Simulation summary

| compound | symmetry | functional | remark | result | measured |
|---|---|---|---|---|---|
| Li2SrSiTe4 | I-42m | HSE06 | - | calculated E_g^dir 1.32 eV | - |
| cubic Ca₃MgSe₄ | Pm-3m, #221 | HSE06 | - | calculated E_g^dir 2.04 eV; calculated energy gap including spin-orbit interaction 1.89 eV | - |
| rhombohedral CdZnSeS | R3m, #160 | HSE06+D3 | - | calculated E_g^dir 1.71 eV; crystal density 5.16 g/cm3; decomposition energy (negative if stable) 79 meV per atom | Cd0.5Zn0.5S0.5Se0.5 (wurtzite, P63mc): band gap = 2.45 eV (film, 300 K, optical transmission) |
| triclinic Hf₃SnO₈ | P1, #1 | HSE06 | - | calculated E_g^dir 5.39 eV | - |
| InSnBr3 | R3c | HSE06 | - | calculated E_g^dir 3.29 eV; calculated energy gap including spin-orbit interaction 3.08 eV; crystal density 3.80 g/cm3; decomposition energy (negative if stable) 16 meV per atom | - |
| rhombohedral BiSbTe₂S | R3m, #160 | HSE06 | - | calculated E_g^dir 0.54 eV | - |
| monoclinic KGdCuO₃ | C2/m, #12 | r2SCAN+U | - | calculated E_g^dir 1.90 eV; calculated energy gap including spin-orbit interaction 1.88 eV | - |
| tetragonal MgHgZn₂Se₄ | I-42m, #121 | r2SCAN+rVV10 | - | calculated E_g^dir 1.45 eV | - |
| rhombohedral zinc cyanamide (ZnCN₂) | R-3m, #166 | HSE06 | - | calculated E_g^dir 4.81 eV | - |
| cubic calcium polonide (CaPo) | Fm-3m, #225 | HSEsol | - | calculated E_g^dir 2.44 eV; crystal density 6.09 g/cm3; decomposition energy (negative if stable) -449 meV per atom | density = 6.04 g/cm³ (halite type) |
| LuZn3As3 | P63/mmc | HSE06 | - | calculated E_g^dir 1.35 eV; calculated energy gap including spin-orbit interaction 0.71 eV; crystal density 6.63 g/cm3; decomposition energy (negative if stable) 13 meV per atom | - |
| tetragonal Al₂SiTe | I-42d, #122 | HSEsol | - | calculated E_g^dir 1.49 eV; crystal density 3.36 g/cm3; decomposition energy (negative if stable) 41 meV per atom | - |
| tetragonal Mn₃O₂F₄ | P4₂/mnm, #136 | HSE06 | - | calculated E_g^dir 3.06 eV | - |
| hexagonal In₂Se₂S | P6₁, #169 | HSE06 | - | calculated E_g^dir 2.20 eV | - |
| CaCu2O2 | P41212 | HSE06 | - | calculated E_g^dir 3.09 eV | - |
| monoclinic ZrTaO₄ | P2₁/c, #14 | HSE06 | - | calculated E_g^dir 1.07 eV; crystal density 7.55 g/cm3; decomposition energy (negative if stable) 119 meV per atom | - |
| orthorhombic Tl₂DyCl₅ | Pnma, #62 | HSE06 | 4f levels left out | calculated E_g^dir 4.48 eV; calculated energy gap including spin-orbit interaction 4.17 eV | - |
| rhombohedral Ba₂LaSbO₆ | R-3, #148 | r2SCAN | - | calculated E_g^dir 4.91 eV | - |
| alpha-calcium pentafluoroaluminate | - | HSE06 | - | calculated E_g^dir 9.71 eV | - |
| orthorhombic strontium thiogallate (SrGa₂S₄) | Fddd, #70 | r2SCANh | - | calculated E_g^dir 3.95 eV; calculated energy gap including spin-orbit interaction 3.92 eV; crystal density 3.57 g/cm3; decomposition energy (negative if stable) -53 meV per atom | band gap = 4.4 eV (orthorhombic) |
| Cu2ZnGeTe2S2 | C2 | HSE06 | - | calculated E_g^dir 1.02 eV; calculated energy gap including spin-orbit interaction 0.92 eV | - |
| orthorhombic RbBF4 | Pnma | HSE06 | - | calculated E_g^dir 10.02 eV; calculated energy gap including spin-orbit interaction 10.00 eV; crystal density 2.96 g/cm3; decomposition energy (negative if stable) -295 meV per atom | - |
| orthorhombic TiGeO₄ | Cmmm, #65 | r2SCANh | - | calculated E_g^dir 2.64 eV; calculated energy gap including spin-orbit interaction 2.64 eV; crystal density 5.22 g/cm3; decomposition energy (negative if stable) 18 meV per atom | - |
| orthorhombic BaYAgTe₃ | Cmcm, #63 | HSE06 | - | calculated E_g^dir 1.68 eV | - |